compound & symmetry & system & method & remark & result & experimental value \\
\hline
trigonal gallium aluminum phosphide GaAlP$_2$ & P3m1, #156 & Pb at the Al position (site 2 of 3), 1 in every 9 substituted & HSE06 hybrid DFT & doubtful & total spin moment per cell 0.999 μ_B & - \\
Al2S3 & Cc & neutral S vacancy (site 1 of 3), 30-atom cell, S-rich & DFT (PBE) & - & defect formation energy 2.69 eV & - \\
WMo2S6 & Cm & sheet, 2 layers & DFT (PBE) & doubtful & CBM depth below vacuum 4.05 eV & - \\
wurtzite AlN & P63mc & (11-20) surface, 7.8 Å film & SCAN & - & IP 5.90 eV & AlN (P63mc): ionisation energy 9.5 eV (air-exposed epitaxial film, unchanged after sputter and anneal, synchrotron ARUPS) \\
orthorhombic HInO$_2$ (100) surface & Pmn2$_1$, #31 & 5.0 Å slab & PBE0@PBE & - & calculated E$_g$^dir 3.806 eV & HInO2 (Pmn21): optical gap 3.7 eV (at an unstated temperature, by diffuse reflectance, on a powder) \\
cubic EuO (europous oxide) & Fm-3m, #225 & neutral H interstitial, periodic cell with 32 atoms & r2SCAN meta-GGA & - & total spin moment per cell 110.6 μ_B; maximum site-projected spin moment 6.552 μ_B & - \\
zinc-blende CdS & F-43m & neutral Cd interstitial, 32-atom cell & DFT (PBE) & - & maximum host-atom displacement Δr$_{max}$ 0.195 Å & - \\
trigonal gallium aluminum nitride GaAlN$_2$ (11-20) surface & P3m1, #156 & 7.9 Å slab & DFT (PBEsol) & - & IP 5.75 eV & - \\